Computed values

As measured, GaSb (F-43m) has a band gap of 0.7 eV (sphalerite).
Task: estimate the HSEsol result for zinc-blende GaSb in F-43m.
Answer: calculated E_g^dir 0.763 eV

Experimentally, BAs (F-43m) has a volume of 13.63 Å³/atom (diffraction).
Q: What does LDA give for BAs in P-6m2?
A: The V/N is 18 Å^3/atom.

Task: estimate the RPBE result for CeAuSn in P63mc (+2% uniaxial strain along [0001], other dimensions held).
Answer: net magnetization 0.3 μ_B/atom

Task: estimate the RPBE result for KNaI2 in R-3m (remark: without LO-TO splitting).
Answer: top zone-centre optical mode 135 1/cm

Q: What does PET-OMat-S (machine-learned potential) give for La2Co3Cu3 in Pmmm, orthorhombic (+2.4% (001) biaxial strain, out-of-plane dimension fixed)?
A: The strain energy is 10.76 meV/atom and the average in-plane stress (tensile positive) is 4.198 GPa.

Task: estimate the LDA result for ScTaInC in P-6m2, hexagonal.
Answer: density of electronic states g(E) within roughly 0.4 eV on either side of the Fermi level 0.379 states/eV per atom

Task: estimate the r2SCAN result for ordered Si0.875Ge0.125 in P-43m, cubic ((001) biaxial strain, ε = +2.4%).
Answer: V/N 21 Å^3/atom

Q: What does GW (G0W0 from PBE) give for CsLiWO4 in F-43m, cubic?
A: The calculated band-gap energy is 6.4 eV.

Q: What does GFN1-xTB (tight binding) give for InAl2P3 in I-4m2?
A: The elastic tensor component C44 is 39.93 GPa.

Task: estimate the PBEsol result for CaCoO2 in P4/mmm.
Answer: V/N 11 Å^3/atom

Q: What does PBE give for Pb3HfSn2O9 in P4/mmm, tetragonal?
A: The calculated E_g^dir is 2.172 eV.

Task: estimate the PBE+U result for LiMnSbO4 in P4322, tetragonal.
Answer: maximum site-projected spin moment 4.580 μ_B

Q: What does PBEsol give for TaFe2Al in Fm-3m, cubic (in the CrFe2Al lattice)?
A: The ⟨d_NN⟩ is 2.423 Å and the average nearest-neighbor distance at the 8-coordinate Ta site is 2.423 Å.

Q: What does PET-OMat-S (machine-learned potential) give for TiPtAl2 in Fm-3m, cubic (in the TiNiAl2 lattice)?
A: The G_Hill is 59.00 GPa, the polycrystalline Young's modulus (Hill) is 160.1 GPa, the elastic tensor component C11 is 241.0 GPa, the elastic tensor component C12 is 159.2 GPa, the elastic tensor component C44 is 75.42 GPa and the Poisson's ratio (Voigt–Reuss–Hill average) is 0.357.

Task: estimate the PET-OMat-S (machine-learned potential) result for ordered Sn0.375Si0.625 in R3m, rhombohedral ((0001) biaxial strain, ε = -2%).
Answer: V/N 25 Å^3/atom

Q: What does PBEsol give for cubic PbHfO3 in Pm-3m, cubic?
A: The electron band mass is 0.26 mₑ.

Task: estimate the PBE result for MnPdNi6 in P4/mmm, tetragonal.
Answer: density of electronic states g(E) within roughly 0.2 eV on either side of the Fermi level 1.356 states/eV per atom, spin polarisation near the Fermi level -49.59 % and maximum site-projected spin moment 3.308 μ_B

Q: What does PET-OMat-S (machine-learned potential) give for Li2VNbSe6 in P4/m, tetragonal (remark: without LO-TO splitting)?
A: The top zone-centre optical mode is 223 1/cm.

Q: What does r2SCAN give for MgBi in P-6m2, hexagonal ((0001) biaxial strain, ε = +1%) (remark: doubtful: it relaxed to a cell whose proportions differ from the given one's by over 8%)?
A: The density of electronic states g(E) within roughly 0.2 eV on either side of the Fermi level is 0.625 states/eV per atom, the mean Fermi velocity ⟨v_F⟩ is 8.232 10⁵ m/s, the strain energy is 0.458 meV/atom and the average in-plane stress (tensile positive) is 0.177 GPa.

Task: estimate the PBEsol result for NbO2 in I41/a, tetragonal ([001] axis strained by -2.4%, remaining dimensions unchanged) (remark: doubtful: the gap is so narrow that the bands may be crossed or inverted).
Answer: calculated E_g^dir 0.420 eV

Task: estimate the rev-vdW-DF2 result for ScBN2 in Pna21, orthorhombic.
Answer: electron band mass 0.99 mₑ

Task: estimate the r2SCAN result for Ta2N in I41/amd.
Answer: density of electronic states g(E) within roughly 0.2 eV on either side of the Fermi level 0.362 states/eV per atom

Task: estimate the r2SCAN result for ErNbInC in P63mc, hexagonal.
Answer: calculated band-gap energy 0.0 eV

Q: What does LDA give for VTaGe4 in Pmc21, orthorhombic (+2% uniaxial strain parallel to [001])?
A: The density of electronic states g(E) within roughly 0.4 eV on either side of the Fermi level is 0.579 states/eV per atom.

Q: What does PBEsol give for ordered Ga0.2Al0.8As0.8P0.2 in R3m, rhombohedral (remark: without LO-TO splitting)?
A: The top zone-centre optical mode is 435 1/cm.

Q: What does PBE give for HfCo3P2 in P6/mmm, hexagonal?
A: The calculated density is 9.370 g/cm³, the ⟨d_NN⟩ is 2.348 Å, the a-axis length is 4.979 Å, the unit-cell parameter c is 3.444 Å and the average nearest-neighbor distance at the 6-coordinate P site is 2.243 Å.

Q: What does PBE give for Zr3GeO8 in P-4m2, tetragonal?
A: The calculated band-gap energy is 1.1 eV.

Q: What does r2SCAN give for AgNbS3 in R3c?
A: The calculated band-gap energy is 0.6 eV.

Task: estimate the PBE result for MnZnF4 in Cmmm, orthorhombic.
Answer: net magnetization 0.8 μ_B/atom

Q: What does PBEsol give for a sheet of ordered In0.5Ga0.5Se0.5Te0.5 (biaxial in-plane strain ε = +2.4%)?
A: The electron band mass is 0.17 mₑ.

Task: estimate the LDA result for GeSnO3 in Pm-3m, cubic.
Answer: Poisson's ratio (Voigt–Reuss–Hill average) 0.306, longitudinal sound velocity v_l (polycrystalline) 6.776 km s⁻¹, polycrystalline transverse sound velocity 3.584 km s⁻¹ and elastic Debye temperature θ_D 515.3 K

Task: estimate the MACE-MPA-0 (machine-learned potential) result for V6RuGe in Pm-3.
Answer: formation energy from the elements -0.3 eV per atom